L12 TiPt3, (111) face, d_slab = 9.0 Å; DFT-PBEsol; work function 5.4 eV [observed: work function 5.02 eV (single crystal, (111) face, ultraviolet photoelectron spectroscopy)]
WNbSi4 (space group I4_1/amd), (001) face, d_slab = 4.0 Å; DFT (r2SCAN); work function 4.5 eV
InTe, (110) film, about 13 Å thick, with Ga for the outermost In; DFT (LDA); work function 4.7 eV
Ge4S2SeTe, neutral Ge vacancy (next to 2 S and 1 Te) in a sheet, 32-atom cell; DFT-PBEsol; work function 4.7 eV